{"formula": "CaC2-type YC2", "lab value": "volume = 13.95 Å³/atom (diffraction)", "xc": "PET-OMAD-S (machine-learned potential)", "atomic volume [Å³/atom]": 13.5}
{"formula": "hexagonal Ta2N", "sg": "P6_3/mmc", "case": "on the lattice of Re2N", "xc": "r²SCAN+rVV10", "mean density of states in a window of roughly ±0.2 eV centred on E_F [states/eV per atom]": 0.403}
{"formula": "Be2Zn4S2Te3Se", "sg": "C2", "xc": "r2SCAN meta-GGA", "electron effective mass m* [mₑ]": 0.21}
{"formula": "rhombohedral NaScAg2Cl6", "sg": "R3", "xc": "DD-RSH-CAM", "calculated min. direct gap [eV]": 6.298}
{"formula": "orthorhombic SrScPO", "sg": "Pmc2_1", "xc": "HSE06 hybrid DFT", "ΔE_f [eV per atom]": -2.24}
{"formula": "wolframite-type InVO4", "sg": "P2/c", "lab value": "InVO4 (Cmcm): volume = 13.53 Å³/atom (diffraction)", "xc": "WC", "atomic volume [Å³/atom]": 11.1}
{"formula": "LaYMn2Os2P4", "sg": "C222", "xc": "r2SCAN meta-GGA", "remark": "without LO-TO splitting", "ω_max(Γ) [cm-1]": 468}
{"formula": "tetragonal NiAu2Zn3", "sg": "P4/mmm", "xc": "SevenNet-0 (machine-learned potential)", "bulk modulus B_0 [GPa]": 121}